Calculated properties

Q: What does LDA give for CrGa4 (space group Im-3m, no. 229) (remark: doubtful: it includes the strain energy of another functional's geometry)?
A: The formation enthalpy is -0.18 eV atom⁻¹.

Q: What does SCAN give for MgAl2ZrO6 (space group P4/mmm, no. 123)?
A: The B_0 is 221 GPa.

Q: What does PBEsol give for CdZnSSe (space group Pmm2) (at 1.5 GPa)?
A: The calculated E_g^dir is 0.957 eV.
Experiment gives Cd0.5Zn0.5S0.5Se0.5 (wurtzite, P63mc) a band gap of 2.45 eV (film, 300 K, optical transmission).

Task: estimate the PET-OMAD-S (machine-learned potential) result for ordered Sc0.8Ga0.2N (space group R-3m, no. 166) (in the Sc4InN5 lattice).
Answer: lowest zone-centre optic mode frequency (negative when imaginary) 72.43 cm^-1

Q: What does PBE give for Sr2BiTaO6 (space group Amm2, no. 38) (+2% (010) biaxial strain)?
A: The calculated E_g^dir is 1.411 eV.

Task: estimate the PBE result for AlTaO4 (space group Cmmm) (-1% biaxial strain in the (100) plane).
Answer: ε(0) 36.7

Task: estimate the PBE+D3(BJ) result for SnSSe (space group P3m1, no. 156) (in the GeSSe lattice).
Answer: B_0 73 GPa

Task: estimate the PBEsol result for L21 Ni2MnSn.
Answer: calculated density 9.129 g cm⁻³, average nearest-neighbour interatomic distance 2.581 Å, a-axis length 5.960 Å and average distance from the Mn site to its 8 nearest neighbors 2.581 Å
In experiments on it, a = 6.048 Å (L2_1 (Heusler)).

Q: What does PBEsol give for ZrS2 (space group P-3m1, no. 164) (-1.5% (0001) biaxial strain)?
A: The calculated E_g^dir is 1.342 eV.

Task: estimate the PBE result for PtNiSn2 (space group P-3m1, no. 164).
Answer: atomic volume 19.2 Å^3/atom

Q: What does PBEsol give for CdPbO3 (space group R32) (on the lattice of CdSnO3) (remark: doubtful)?
A: The electronic DOS in a window of about ±0.2 eV centered on the Fermi energy is 0.050 states/eV per atom.

Q: What does PBE give for TaNbCN (space group P3m1, no. 156) (at 7.5 GPa)?
A: The calculated band gap E_g is 0.00 eV.

Q: What does LAK give for hcp Ir (+3% (11-20) biaxial strain)?
A: The electronic DOS in a window of about ±0.2 eV centered on the Fermi energy is 1.268 states/eV per atom.

Q: What does MACE-MPA-0 (machine-learned potential) give for HfNbTi2O8 (space group Pmmm, no. 47) (-2% (100) biaxial strain)?
A: The energy difference ΔE with respect to the unstrained lattice is 8.304 meV atom⁻¹ and the average in-plane stress (σ_xx + σ_yy)/2 (tensile > 0) is -5.860 GPa.

Q: What does rev-vdW-DF2 give for Al2CTe (space group R3m, no. 160)?
A: The formation enthalpy is 0.01 eV atom⁻¹.

Task: estimate the PBEsol result for Co2Ni5 (space group Immm, no. 71) (uniaxial strain ∥ [100]: +2%).
Answer: electronic DOS in a window of about ±0.2 eV centered on the Fermi energy 1.303 states/eV per atom, degree of spin polarisation around E_F -75.09 %, largest atomic spin magnetic moment 1.646 Bohr magnetons, energy difference ΔE with respect to the unstrained lattice 3.621 meV atom⁻¹ and uniaxial stress (tension positive) 5.388 GPa

Q: What does HSE06 give for K2S (space group P6_3/mmc, no. 194)?
A: The calculated band gap E_g is 3.29 eV.

Task: estimate the revTPSS result for Pd3Ni3GeSi2 (space group P-6) (-3% biaxial strain in the (0001) plane).
Answer: electronic DOS in a window of about ±0.2 eV centered on the Fermi energy 0.270 states/eV per atom and average in-plane stress (σ_xx + σ_yy)/2 (tensile > 0) -5.076 GPa

Task: estimate the PET-OMat-S (machine-learned potential) result for wurtzite InSb (applied [0001]–[11-20] shear of +2.25%).
Answer: lowest zone-centre optic mode frequency (negative when imaginary) 30.33 cm^-1

Q: What does MACE-MPA-0 (machine-learned potential) give for Au2Ta2P3Cl3 (space group Amm2, no. 38)?
A: The lowest zone-centre optic mode frequency (negative when imaginary) is 25.51 cm^-1.

Task: estimate the PBEsol result for skutterudite LaRu4P12 (-1% (001) biaxial strain).
Answer: atomic volume 15.1 Å^3/atom

Q: What does MACE-MPA-0+D3(BJ) (machine-learned potential) give for ordered Mg0.2Zn0.8Te (space group R3m, no. 160)?
A: The isotropic shear modulus μ (Hill approximation) is 17.62 GPa, the polycrystalline Young's modulus (Hill) is 47.30 GPa, the elastic constant C11 is 79.32 GPa, the elastic constant C12 is 37.36 GPa, the elastic constant C13 is 32.23 GPa and the elastic constant C33 is 87.44 GPa.

Q: What does PBE give for HfSi (space group Cmmm, no. 65)?
A: The lowest zone-centre optic mode frequency (negative when imaginary) is 87.54 cm^-1.

Task: estimate the PBEsol result for ZrTaC2 (space group P4/mmm).
Answer: B_0 289 GPa